Calculated properties

vdW-DF-C09 predicts that Sr3SiO (Pm-3m) (lattice fixed to that of Ca3SiO) has a density of states within about 0.2 eV of the Fermi level of 0.044 states/eV per atom.
HSE06 gives ZnSb2O6 (C2/m) (at a pressure of 20 GPa) a longest distance from Zn to its first shell of neighbours of 1.874 Å and a change in volume of -12.73 %.
MS1 predicts that Al4As3Sb (P-4m2) has an energy of formation of -0.49 eV per atom.
r2SCAN gives CaGaSbS (R3m) an energy of formation of -1.07 eV per atom.
In experiments on unstrained Ga2Te5 (tetragonal, I4/m), the density is 5.85 g/cm³. HSE06+D3 gives Ga2Te5 (Cmc2_1) (uniaxial strain ε = -0.8% along [100]) a lattice constant a of 4.115 Å, a lattice constant b of 16.21 Å, a lattice constant c of 13.62 Å, a density of 5.684 g/cm³, a mean distance to the nearest neighbour of 2.657 Å and a shortest distance from Ga to its first shell of neighbours of 2.567 Å.
Measurements on C18H10Cl2O2S2 (P-1) at ambient pressure find a volume of 11.20 Å³/atom (130 K, diffraction). PET-MAD-S 1.6+D3(BJ) (machine-learned potential) predicts that C18H10Cl2O2S2 (P-1) (at a pressure of 2 GPa) has a volume of 9.9 Å³ per atom.
PBEsol predicts that GeZr3SnO10 (R3m) has a hole mass (harmonic mean over directions) of 2.136 m_e.
PET-OMat-S (machine-learned potential) gives Lu3NiGa2Mg3 (P-62m) a lowest optical phonon at the zone centre (negative if imaginary) of 71.04 cm⁻¹.